Simulation summary

With PET-MAD-S 1.6+D3(BJ) (machine-learned potential), we obtain for hexagonal gallium nitride an average volume per atom of 11.3 Å3/atom. As measured, it has a volume of 11.52 Å³/atom (diffraction).

With r²SCAN, we obtain for tetragonal Ca1 Ge1 H2 O4 (space group No. 122) (under 6 GPa pressure) an average volume per atom of 9.7 Å3/atom.

With GGA-PBE, we obtain for BaTiO3 (space group Amm2) (+1.2% biaxial strain in the (001) plane) an average volume per atom of 13.7 Å3/atom. In experiments on unstrained BaTiO3 (Amm2), the volume is 12.85 Å³/atom (diffraction).

With PET-MAD-S 1.6 (machine-learned potential), we obtain for CaCu3Zn2 (space group Cmmm) an average volume per atom of 15.5 Å3/atom.

With GGA-PBEsol, we obtain for trigonal Nb3 O9 Pb2 Sn1 (space group No. 164) (ε_[11-20] = +1%, uniaxial) an average volume per atom of 13.1 Å3/atom.

Calculations on rhombohedral Mg1 Sb2 Si1 (space group No. 166) with GGA-PBE yield an average volume per atom of 24.4 Å3/atom.

With CHGNet 0.3.0 (machine-learned potential), we obtain for hexagonal Ba1 Ni10 Zr1 (space group No. 191) (biaxially strained by -2% in the (0001) plane) an average volume per atom of 13.6 Å3/atom.

With GGA-PBE, we obtain for trigonal Al2 La1 O6 Ti1 (space group No. 156) an average volume per atom of 10.9 Å3/atom.

With LDA, we obtain for rhombohedral Cs2 F12 Zn3 Zr1 (space group No. 166) (biaxially strained by +2.4% in the (0001) plane) an average volume per atom of 16.5 Å3/atom.

With PBE+U, we obtain for orthorhombic La1 Li1 Mn2 O6 (space group No. 26) an average volume per atom of 11.0 Å3/atom.

Calculations on trigonal Pt2 S3 Se1 (space group No. 156) with rVV10 yield an average volume per atom of 19.8 Å3/atom.

Calculations on rhombohedral Cl1 H1 Na2 (space group No. 166) (biaxially strained by +3% in the (0001) plane) with PBE+D2 yield an average volume per atom of 18.3 Å3/atom.